Calculated properties

## CdAsP (I212121)
HSE06@PBE results
calculated bandgap: 1.14 eV

## wurtzite GaAs (P63mc), (11-20) surface, 8.0 Å film
r²SCAN results
valence band maximum below the vacuum level: 5.47 eV
expt.: GaAs (F-43m): ionisation energy = 5.47 eV (vacuum-cleaved surface)

## monoclinic BiAs$_{3}$Sb$_{4}$Se$_{6}$Te$_{6}$ (Pm)
PET-OMat-S (machine-learned potential) results
remark: doubtful: it includes the strain energy of another functional's geometry
formation energy referenced to the Cm phases of Bi$_{2}$Sb$_{2}$Se$_{3}$Te$_{3}$ and As$_{2}$Sb$_{2}$Se$_{3}$Te$_{3}$: 12.56 meV atom⁻¹

## rhombohedral ordered Zr$_{0.5}$Hf$_{0.5}$C (R$\bar{3}$m)
PBEsol results
formation energy from the elements: -0.97 eV atom⁻¹

## cubic LiRuZn$_{2}$ (Fm$\bar{3}$m), neutral Ru-on-Li antisite defect (RuLi), 32-atom supercell, referenced to the pure elements
SevenNet-0 (machine-learned potential) results
defect formation enthalpy ΔH$_{f}$: 0.71 eV

## (110)-oriented zinc blende tin carbide surface (F$\bar{4}$3m), slab thickness 7.1 Å, H-passivated
PBE+D3(BJ) results
calculated bandgap: 2.22 eV

## orthorhombic Nb$_{2}$WTa$_{2}$ (Fmm2)
PET-OMat-S (machine-learned potential) results
volume: 17.8 A^3/atom

## PbS (lead sulfide), sheet
HSE06 results
calculated bandgap: 1.85 eV

## rock salt scandium phosphide (Fm$\bar{3}$m)
PBEsol results
Γ-point frequency of the computational cell's topmost phonon branch: 332.4 cm-1

## rhombohedral RhPt (R$\bar{3}$m), neutral Pt-on-Rh antisite defect (PtRh), 32-atom supercell, Pt-rich conditions
SevenNet-l3i5 (machine-learned potential) results
defect formation enthalpy ΔH$_{f}$: -0.05 eV

## (010)-oriented orthorhombic PdCuSn$_{2}$ surface (Pnnm), 7.0 Å thick film
PBE results
work function Φ: 4.06 eV

## ZrSnS4 (P3m1), Sb substituting for S (site 4 of 4), 1 in 16
HSE06 results
remark: doubtful: the step to a band edge, which was taken from another method's bands, may not hold here
calculated E$_{gap}$ (HOMO-LUMO): 0.000 eV

## trigonal InGa$_{4}$AlN$_{6}$ (P3m1), neutral interstitial Ga (Ga$_\text{i}$), 36-atom supercell
PBE results
net spin magnetization integrated over the cell: 0.995 μB
largest local magnetic moment (spin contribution): 0.176 μB

## KI, (001) film, about 11 Å thick
HSE06@PBE results
valence band maximum below the vacuum level: 6.39 eV

## NbSeSI$_{2}$, sheet
r²SCAN results
valence band maximum below the vacuum level: 5.39 eV

## (11$\bar{2}$0)-oriented trigonal GaAlPSb surface (P3m1), 12.3 Å thick film
HSE06 results
calculated direct band gap: 1.393 eV

## rhombohedral Na$_{4}$HgP$_{2}$ (R$\bar{3}$m), substitutional C impurity at the P site (CP), 1/8 substitution
r²SCAN results
a-axis length: 4.931 Å
lattice constant c: 25.21 Å
mean separation between the doped site and its nearest neighbour (NN): 2.077 Å
change in cell volume per atom: -3.177 %

## (10$\bar{1}$0)-oriented trigonal RuCu$_{2}$Al$_{6}$ surface (P$\bar{3}$m1), 10.6 Å thick film
r²SCAN results
remark: doubtful: it includes the strain energy of another functional's geometry
surface energy σ: 1.65 J/m2

## HfNi$_{4}$As$_{2}$, (001) film, ~8 Å thick, indexed on the ordered crystal's axes, outermost Ni replaced by Co
r²SCAN+rVV10 results
magnetization M: 0.54 μB/atom

## monoclinic ordered Ge$_{0.1}$Si$_{0.9}$ (Cm), neutral interstitial Ge (Ge$_\text{i}$), 30-atom supercell, Ge-rich conditions
PBE results
remark: doubtful: it includes the strain energy of another functional's geometry
defect formation enthalpy ΔH$_{f}$: 3.90 eV

## trigonal InGaAlP$_{3}$ (P3m1)
WC results
directional harmonic mean hole mass ⟨1/m$_{h}$*⟩⁻¹: 0.216 mₑ

## (110)-oriented zinc blende cadmium selenide surface, 12.9 Å thick film
PBEsol results
valence band maximum below the vacuum level: 5.69 eV
expt.: CdSe (wurtzite, P63mc): ionisation energy = 6.62 eV ((110) face, photothreshold)

## orthorhombic SrGa$_{2}$Se$_{4}$ (strontium selenogallate) (Cccm)
HSE06@PBE results
calculated largest spacing between adjacent energy levels near the Fermi level: 2.733 eV
calculated E$_{gap}$ (HOMO-LUMO): 2.733 eV

## (001)-oriented monoclinic Te$_{11}$Se surface (C2), 17.7 Å thick film
PBEsol results
⟨d$_{NN}$⟩: 2.865 Å
film thickness measured between the outermost atomic centers: 15.82 Å
minimum interatomic distance: 2.650 Å

## CsSeO4 (I41/amd), (001) surface, 10.9 Å film
SevenNet-l3i5 (machine-learned potential) results
surface energy σ: 0.08 J/m2

## trigonal Cs$_{2}$HfF$_{6}$ (cesium hexafluorohafnate) (P$\bar{3}$m1)
PBE results
a-axis length: 6.477 Å
lattice constant c: 5.151 Å
mass density: 4.954 g cm⁻³
⟨d$_{NN}$⟩: 2.277 Å
Cs–neighbour distance averaged over the 12 closest atoms: 3.290 Å
expt.: a = 6.39, c = 5 Å (diffraction)

## tetragonal LiSr$_{2}$CoN$_{2}$ (P4$_{2}$/mnm)
PBE results
a-axis length: 5.398 Å
lattice constant c: 7.376 Å
expt.: a = 5.424, c = 7.307 Å (single crystal, 293 K, single-crystal X-ray diffraction)

## wurtzite CdTe (P63mc), (10-10) surface, 11.9 Å film
r²SCAN results
⟨d$_{NN}$⟩: 2.791 Å
film thickness measured between the outermost atomic centers: 9.905 Å
minimum interatomic distance: 2.719 Å

## (11$\bar{2}$0)-oriented trigonal ZnHgSTe surface (P3m1), 6.5 Å thick film
r²SCAN results
calculated direct band gap: 1.764 eV

## orthorhombic SrBiO$_{2}$Cl (Cmcm)
PBE0 results
calculated direct band gap: 5.328 eV
expt.: band gap = 3.5 eV (powder)

## Zn4S2SeTe (Cm)
PET-MAD-S 1.6+D3(BJ) (machine-learned potential) results
remark: without LO-TO splitting
highest-frequency Γ mode without LO–TO splitting: 314 cm-1

## alpha-cristobalite GeO2 (P41212), (001) surface, 12.6 Å film
rSCAN results
calculated bandgap: 2.71 eV
expt.: bulk GeO2 (rutile, P42/mnm): band gap = 4.68 eV